r2SCAN+rVV10 predicts that Bi2Ge2Se5 in P-3m1 has a magnetic moment of 0.0 μB/atom.
r2SCAN meta-GGA predicts that Mn2GeSi in P21 has a largest atomic moment of 2.38 μB, a magnetisation of 0.98 T, a size of the spin polarisation at Fermi level of 31 % and a lead of parallel spins over the best other order of 28 meV per magnetic atom. In experiments on MnSi0.5Ge0.5 (alloy, B20 cubic chiral, P213), the saturation moment per atom is 0.5 μB (high-field magnetization).
r2SCAN meta-GGA predicts that Ba3CeNi2O9 in P63/mmc (gap: G0W0, wavelength: 589, thickness: 500) has a calculated Kane energy of the transition across the least direct gap of 0.07 eV.
r2SCAN+rVV10 gives BaSiF6 in R-3m a bulk modulus of 68 GPa.
r2SCAN meta-GGA gives a (001) slab of Zn3GaN3 in P2/m an ionization potential of 3.9 eV.
r2SCAN+rVV10 gives CrHfO5 in C2221 a formation energy of -2.6 eV/atom.
r2SCAN meta-GGA gives LaYCo4B4 in P4/mmm a formation energy of -0.5 eV/atom.
r2SCAN+rVV10 predicts that NaScGeS4 in Pnma has a formation energy of -1.3 eV/atom.
r2SCAN meta-GGA gives ScAl2N3 in P63/mmc a volume of 9 Å³/atom.
r2SCAN+D4 gives a (001) slab of Bi3AsTe3 in P21/m a surface energy of 0.1 J/m2.
r2SCAN+rVV10 gives VTe in P63/mmc a largest atomic moment of 2.59 μB, a magnetisation of 0.00 T and a lead of parallel spins over the best other order of -126 meV per magnetic atom.
r2SCAN+U gives NiTiSiO5 in P21/c a largest atomic moment of 1.70 μB, a magnetisation of 0.00 T and a lead of parallel spins over the best other order of -1 meV per magnetic atom.
HSE06 hybrid DFT gives K13Fe17O32 in I-4 a calculated least direct gap of 2.88 eV, a density of 3.30 g/cm³ and an energy above competing phases of 31 meV/atom.
r2SCAN+rVV10 predicts that a (10-14) slab of ScHfMnCo3 in R3m has a surface energy of 2.5 J/m2.
r2SCAN meta-GGA gives a (101) slab of GeTc2O6 in P42/mnm a surface energy of 1.9 J/m2.
r2SCAN meta-GGA gives MnPd8 in I4/mmm a largest atomic moment of 4.18 μB, a magnetisation of 0.59 T, a size of the spin polarisation at Fermi level of 25 % and a lead of parallel spins over the best other order of 53 meV per magnetic atom.